Computed values

| compound | symmetry | system | method | remark | volume [Å^3/atom] | measured |
|---|---|---|---|---|---|---|
| BaGdO6I | P312 | - | r²SCAN | - | 17.1 | - |
| C6H28N6S6Pb2 | P-1 | - | GGA-PBEsol | - | 11.2 | - |
| NbMn3Te4 | P-43m | - | PET-OMat-S (machine-learned potential) | - | 29.3 | - |
| SrBaNH | Cm | ε_biax = +2% in the (010) plane | PET-MAD-S 1.6+D3(BJ) (machine-learned potential) | - | 21.5 | - |
| Na2MnF6 | P-31m | spins ferromagnetic | HSE | - | 12.6 | - |
| rutile NiO2 | - | - | rVV10 | - | 9.2 | - |
| Sb2Al3PAs4 | Imm2 | - | PET-OMat-S (machine-learned potential) | - | 26.9 | - |
| AgY2Mg | Fm-3m | - | GGA-PBEsol | - | 24.5 | - |
| In2Ca3O6 | I4/mmm | 3 GPa | PET-MAD-S 1.6 (machine-learned potential) | - | 14.1 | - |
| NaC | Fm-3m | - | PET-OMat-S (machine-learned potential) | - | 19.7 | NaC (I41/acd): volume 18.12 Å³/atom (diffraction) |
| Pb2AcNaS4 | F222 | - | r²SCAN | - | 26.8 | - |
| Zn6Ba5 | P-6m2 | - | GGA-PBEsol | - | 29.1 | - |
| C32H16B2Co2O8 | P-1 | +2.4% uniaxial deformation along [100] | r2SCAN+rVV10 | - | 11.4 | unstrained C32H16B2Co2O8 (P-1): volume 11.81 Å³/atom (93 K, diffraction) |
| MoTaCN | P3m1 | ε_biax = +1% in the (0001) plane | GGA-PBEsol | - | 10.7 | - |
| ScGa2BN4 | R3m | - | GGA-PBEsol | - | 10.7 | - |
| CdMn3O4 | Pmmm | - | GGA-PBEsol | not the ground state | 11.4 | - |
| Ru5Mo | Cmmm | ε_biax = +1% in the (001) plane | GGA-PBEsol | - | 13.8 | - |
| Pt3Nb | I4/mmm | ε_biax = +2.4% in the (001) plane | r²SCAN | - | 16.0 | unstrained Pt3Nb (P21/m): volume 15.35 Å³/atom (diffraction) |
| Cs2CoF5 | P4/mmm | - | r2SCAN+rVV10 | - | 20.8 | - |
| Ge3Bi2Te6 | R3m | +1.5% uniaxial deformation along [11-20] | r2SCAN+rVV10 | - | 30.7 | unstrained Ge3Bi2Te6 (R3m): volume 28.37 Å³/atom (diffraction) |
| C12H16Cl2AuN4O2 | P-1 | - | rVV10 | - | 10.0 | - |
| PdCo5 | P4/mmm | ε_biax = +1.5% in the (110) plane | EAM (force field) | - | 12.0 | - |
| In2CoPd6 | C2/m | - | PET-OMat-S (machine-learned potential) | - | 16.1 | - |
| CH3Cl | P2_1/c | - | rVV10 | - | 12.1 | - |